Al₂ZnZr (#123) / r2SCAN+rVV10 / shear modulus: 88 GPa / Young's modulus: 210 GPa
BiBa₂SbO₆ (#12), no spin / r2SCAN+rVV10 / volume: 16 Å³ per atom; vs experimental value: BiBa2SbO6 (C2/m): volume 15.54 Å³/atom (diffraction)
NbTi₅C₃ (#12) / r2SCAN meta-GGA / shear modulus: 52 GPa / Young's modulus: 141 GPa
CdIr₂Tm₃(001) surface (#123) / RPBE / adsorption energy of OH by RPBE: -1.89 eV / adsorption energy of OOH by RPBE: 3.35 eV / adsorption energy of OH less that of OOH by RPBE: -5.236 eV
WLa₆O₁₂ (#148) / DFT (PBEsol) / formation energy: -3.3 eV per atom; vs experimental value: WLa6O12 (phase not stated): formation enthalpy -6412 kJ/mol
NbHf₂C₃ (#164) / r2SCAN meta-GGA / surface energy of the lowest termination of the easiest face at the C-rich limit: 1.70 J/m² / work function of the lowest termination of the easiest face at the C-rich limit: 3.63 eV
Li8BaPd4 (I4/mmm), (110) surface / r2SCAN meta-GGA / adsorption energy of H by r2SCAN: -0.58 eV
Ga₂Pt₃Na (#191) / r2SCAN meta-GGA / bulk modulus: 135 GPa
Ga₂Mg₃S₆ (#146) / r2SCAN meta-GGA / magnetic moment: 0.0 μB per atom
Hg₃TeS₂ (#9) / r2SCAN meta-GGA / formation energy: -0.2 eV per atom
Th₄C₃ (#166) / r2SCAN+D4 (remark: the magnetic order is undecided) / largest atomic moment: 0.09 μB / magnetisation: 0.04 T / size of the spin polarisation at Fermi level: 28 %
MgCu₈Sr₇O₁₆ (#12) / r2SCAN+U / volume: 13 Å³ per atom
SnIn₂O₅ (#62), Si-for-In substitution / a hydrogen-like model (on r2SCAN's band mass) (remark: a hydrogen-like estimate) / defect's donor level by HSE06, below the conduction-band bottom: 0.01 eV / defect's deepest level by HSE06, from the nearer band edge: 0.01 eV
AlYGe(130) surface (#63) / r2SCAN meta-GGA / work function: 4.0 eV
Li₂C₂ (#71) / r2SCAN meta-GGA / magnetic moment: 0.0 μB per atom
In₃PTe₃(110) surface (#31) / r2SCAN meta-GGA / adsorption energy of whole H2 in r2SCAN: -0.05 eV
Sn₅Sr₃Li₂(010) surface (#63) / r2SCAN meta-GGA (remark: on (010), N next to Sr, H to Sn and Sr) / barrier to splitting gaseous NH3 in r2SCAN: 0.48 eV / barrier to splitting adsorbed NH3 in r2SCAN: 1.10 eV / transition-state energy for splitting NH3 in r2SCAN: 0.476 eV / energy of NH3's fragments side by side in r2SCAN: -0.34 eV
TiHfN(10-13) surface (#164) / r2SCAN meta-GGA / surface energy: 2.0 J/m²
AlZnBS₄ (#82) / DD-RSH-CAM with spin-orbit coupling / calculated band gap: 4.6 eV
perovskite MgKF₃, share: 50 / PBE0 with 50% exact exchange / band gap by PBE0 with 50% exact exchange: 13.45 eV
Ni₂LaP₂(102) surface (#139), no spin / r2SCAN meta-GGA / work function: 4.0 eV
ZnZrN2 (Pna21) / HSE06 hybrid DFT / calculated band gap: 3.8 eV
Ag₂Y₅Si₂ (#64) / r2SCAN meta-GGA / magnetic moment: 0.0 μB per atom
GdAl2Ge2 (P-3m1), (10-12) surface / r2SCAN meta-GGA / work function: 4.2 eV